Simulation summary

Calculations on 4H-Au [P6$_{3}$/mmc] with GGA-PBEsol (remark: without LO-TO splitting) yield a highest phonon wavenumber at q = 0 (without LO–TO splitting) of 150 cm^-1.
Calculations on a sheet of SiS$_{2}$ (at the lattice parameters of GeS$_{2}$) with GGA-PBEsol yield an electron affinity of 4.25 eV.
With PBE+D3, we obtain for BaTl$_{2}$ [P6/mmm] a theoretical bandgap energy of 0.00 eV.
Calculations on Sr$_{6}$N$_{2}$PSb [P4/mmm] (at the lattice parameters of Ca$_{6}$N$_{2}$PSb) with GGA-PBEsol (remark: without LO-TO splitting) yield a highest phonon wavenumber at q = 0 (without LO–TO splitting) of 535 cm^-1.
Calculations on K$_{2}$MgPbO$_{4}$ [F$\bar{4}$3m] with GGA-PBE yield an electron band mass of 0.35 m_e.
With GGA-PBE, we obtain for MgSiO$_{3}$ [C2/m] (+0.75% uniaxial strain parallel to [010]) a lowest q = 0 optical phonon frequency ν$_{opt}$ (minus sign if imaginary) of 144.0 cm^-1.
With PET-OMat-S+D3(BJ) (machine-learned potential), we obtain for In$_{3}$V$_{3}$N$_{8}$ [P$\bar{6}$] (-2.4% biaxial (0001) strain at constant perpendicular cell length) a ΔE vs. the undeformed cell of 12.46 meV atom⁻¹ and an average in-plane normal stress (+ tensile, − compressive) of -5.773 GPa.
With GGA-PBEsol, we obtain for MnNi$_{6}$Al [P4/mmm] a net magnetic moment μ of 0.63 μ_B/atom. Measurements on MnNi6Al (alloy, Pm-3m) find a saturation moment per atom of 0.4662 μB (vibrating sample magnetometer down to 4.2 K).